| Formula | Space group | measured | Functional | Remark | Heat of formation [eV atom⁻¹] |
|---|---|---|---|---|---|
| Sr3CoC3P3 | P6_3/m | - | DFT (r2SCAN) | - | -0.33 |
| potassium palladium mercury chloride K2PdHg2Cl8 | C2/m | - | optB88-vdW | doubtful: it includes the strain energy of another functional's geometry | -1.20 |
| palladium gold telluride Pd8Au2Te | C2/m | - | DFT-PBEsol | - | -0.15 |
| Cu3Sn2Bi | P63/mmc | - | MACE-MPA-0 (machine-learned potential) | - | 0.03 |
| iridium rhodium zinc silicide IrRhZnSi | F-43m | - | DFT (LDA) | doubtful: it includes the strain energy of another functional's geometry | -0.61 |
| zirconium boride Zr2B | C2/m | - | DFT (r2SCAN) | - | -0.48 |
| CaPdSeO6 | P312 | - | DFT-PBEsol | - | -1.28 |
| Hf2TiS4Se2 | P-3m1 | - | vdW-DF2 | - | -1.51 |
| Sc3RhAu2 | P4/mmm | - | vdW-DF3-opt2 | doubtful: it includes the strain energy of another functional's geometry | -0.89 |
| Mg4ZnS3Se2 | Cm | - | vdW-DF3-opt1 | doubtful: it includes the strain energy of another functional's geometry | -1.31 |
| CuSiO3 | Pmma | - | LAK | not the ground state; doubtful: it includes the strain energy of another functional's geometry | -2.19 |
| Sr2ZnNBi | P2_1/m | - | hybrid DFT (HSE06) | - | -0.71 |
| Ca3Sn2PbHg3O6Cl6 | Cm | - | DFT (r2SCAN) | - | -1.72 |
| Co2PdNi4 intermetallic | R-3m | - | r²SCAN+rVV10 | doubtful: it includes the strain energy of another functional's geometry | 0.07 |
| orthorhombic PtSi | Pnma | formation enthalpy = -0.62 eV/atom (298.15 K) | r²SCAN+rVV10+SOC | - | -0.66 |
| potassium silver gold carbide K4AgAu3C8 | Fmmm | - | DFT (r2SCAN) | - | 0.15 |